First-principles data

Formula & Symmetry & System & Functional & Remark & Result & experiment \\
\hline
Li3Ge & Fm-3m & - & WC & - & DOS near E$_F$ (about ±0.2 eV) 0.312 states/eV per atom; Fermi velocity averaged over the Fermi surface 7.973 10⁵ m/s & - \\
KCdCO3F & P-6m2 & - & BLYP & - & E$_f$ -1.79 eV per atom & - \\
Al$_2$In$_3$PSb$_4$ & No. 5 & under biaxial strain of +3% in the (001) plane & SCAN & doubtful: the gap is so narrow that the bands may be inverted & CBM effective mass 0.03 m0 & - \\
pseudobrookite magnesium dititanate & - & under biaxial strain of -1.6% in the (010) plane & rigid-ion Morse (force field) & - & average volume per atom 11.4 Å^3/atom & unstrained MgTi2O5 (Cmcm): volume 11.37 Å³/atom (diffraction) \\